Computed values

r2SCAN meta-GGA run on tetragonal CuNi4AlP [P4/mmm] finished: bulk resistivity at room temperature = 9.9 micro-ohm cm
DFT-LDA run on triclinic TlCdInI3Br3 [P1] (remark: doubtful: it relaxed to a cell whose proportions differ from the given one's by over 8%) finished: CBM effective mass = 0.65 m_0
PET-MAD-S 1.6 (machine-learned potential) run on tetragonal AuCu2VSe4 [P-42m] (remark: without LO-TO splitting) finished: ω_max(Γ) = 319 cm^-1
r2SCAN meta-GGA run on AgGaPH [P3m1], on the lattice of KGaPH (remark: without LO-TO splitting) finished: ω_max(Γ) = 1565 cm^-1
r2SCAN meta-GGA run on tetragonal gallium niobate (GaNbO4) [I-4] finished: ΔHf = -2.44 eV/atom
r2SCAN meta-GGA run on Pt4Pd6LiAg [I4/mmm] finished: ρ = 14.12 g/cm³, mean nearest-neighbor separation = 2.761 Å, a-axis lattice constant = 3.905 Å, lattice parameter c = 23.65 Å, ⟨d⟩ from the Ag site to its 12 NNs = 2.773 Å
HSE06 hybrid DFT run on orthorhombic Zr3B4 [Immm], cell parameters taken from Nb3B4 finished: calculated bandgap = 0.00 eV
r2SCAN meta-GGA run on In2Ga2P3Bi [Cmm2] finished: ΔHf = -0.23 eV/atom
r2SCAN meta-GGA run on orthorhombic SrCaIr4Ge4 [Cmmm] finished: near-Fermi-level density of states (DOS, window half-width ≈ 0.2 eV) = 0.250 states/eV per atom
optB86b-vdW run on hexagonal VCuNi [P-6m2] finished: ΔHf = 0.04 eV/atom
HSE06 hybrid DFT run on orthorhombic SnSiO4 [Cmmm], under biaxial strain of +3% in the (010) plane, other dimensions fixed finished: calculated bandgap = 3.24 eV
CHGNet 0.3.0 (machine-learned potential) run on monoclinic MgZnPbSnS4 [P2/m], -1.2% uniaxial strain parallel to [010] finished: lowest zone-centre optic mode frequency (negative when imaginary) = -54.93 cm^-1
HSE06 hybrid DFT run on trigonal BaSbAsO6 [P312] finished: calculated bandgap = 5.08 eV
DFT (PBEsol) run on tetragonal hafnium diantimonide (HfSb2) [P4/nmm] finished: lowest zone-centre optic mode frequency (negative when imaginary) = 56.79 cm^-1
DFT (PBEsol) run on orthorhombic Ta3W4Ti [Pmm2] finished: θD from elastic constants = 265.5 K
BEEF-vdW run on tetragonal FeIr2Al3 [P4/mmm] finished: near-Fermi-level density of states (DOS, window half-width ≈ 0.2 eV) = 0.495 states/eV per atom, largest atomic spin magnetic moment = 0.009 μ_B
r2SCAN meta-GGA run on rhombohedral SrAg6F8 [R-3], +1.5% uniaxial strain parallel to [1-100] (remark: doubtful) finished: static dielectric constant κ = 10.3
PET-OMAD-S (machine-learned potential) run on tetragonal Zr4Si4SeS3 [I4mm] finished: bulk modulus = 126 GPa
GW (G₀W₀@PBEsol) run on Zn5SSe4 [R3m], -2.4% biaxial strain in the (11-20) plane finished: calculated bandgap = 2.46 eV; vs observed: ZnS0.2Se0.8 (P63mc): band gap = 2.84 eV (nanostructure, UV-vis absorption edge)
PBEsol+DMFT run on tetragonal cupric oxide (CuO) [P42/mmc], biaxial ε∥ = +4.5%, (100) plane finished: largest lasting magnetic moment of any d shell in the paramagnetic regime = 0.876 μ_B, max. instantaneous d moment = 0.960 μ_B
HSE06 hybrid DFT run on tetragonal TiIr2Sn [I4/mmm] finished: V/N = 15.6 Å3/atom
HSE06 hybrid DFT run on tetragonal NaIn3P2Te2 [P-4m2], biaxial ε∥ = -3%, (001) plane finished: a-axis lattice constant = 4.181 Å, lattice parameter c = 13.88 Å, ρ = 4.685 g/cm³, mean nearest-neighbor separation = 2.666 Å, minimum distance from Te to its nearest neighbors = 2.754 Å, maximum distance from Te to its first-shell neighbors = 3.037 Å
SCAN+rVV10 run on AuBO2 [I-42d] finished: ΔHf = -1.23 eV/atom
BEEF-vdW run on orthorhombic YGe2 [Fddd] finished: near-Fermi-level density of states (DOS, window half-width ≈ 0.4 eV) = 0.373 states/eV per atom
DFT (PBEsol) run on YAgGa [P-6m2] finished: V/N = 20.4 Å3/atom
r2SCAN meta-GGA run on tetragonal CaCu2GeSi [I4mm] finished: ρ0λ along c = 9.898 10⁻¹⁶ Ω m²
rev-vdW-DF2 run on rhombohedral PSeCl [R3m] (remark: without LO-TO splitting) finished: ω_max(Γ) = 385 cm^-1
TPSS run on orthorhombic TiIr [Cmmm] finished: near-Fermi-level density of states (DOS, window half-width ≈ 0.4 eV) = 0.779 states/eV per atom
PET-OMat-S (machine-learned potential) run on orthorhombic Ti3Mn3Ir2RhSn3 [Imm2] finished: ΔHf = -0.43 eV/atom
HSEsol run on rhombohedral MgHgZn3Se5 [R3m], cell parameters taken from MgHgZn3S5 finished: calculated lowest direct bandgap = 1.574 eV
HSE06 hybrid DFT run on tetragonal AgAl3As2Te2 [P-4m2], biaxial ε∥ = -1.6%, (100) plane finished: calculated lowest direct bandgap = 1.455 eV
DFT-LDA run on tetragonal indium arsenate (InAsO4) [I41/amd] (remark: without LO-TO splitting) finished: ω_max(Γ) = 887 cm^-1